Calculated properties

brookite (titanium dioxide); SevenNet-0 (machine-learned potential); volume: 11.1 A^3/atom [expt.: volume 10.72 Å³/atom (diffraction)]
Ge2STe (Cm), (010) surface, 6.0 Å film; DFT-PBE; γ_surf: 0.29 J m-2
wurtzite silicon carbide, neutral Li in an interstitial position, (0001)-oriented, in-plane biaxial strain of -0.75%, supercell size 48 atoms; DFT (LDA); calculated largest spacing between adjacent energy levels near the Fermi level: 2.064 eV; calculated ε(lowest unoccupied) − ε(highest occupied): 0.000 eV [expt.: undoped SiC (2H, P63mc): band gap 3.2 eV]
Bi5SbAs6 (Cm); SevenNet-l3i5 (machine-learned potential); volume: 30.0 A^3/atom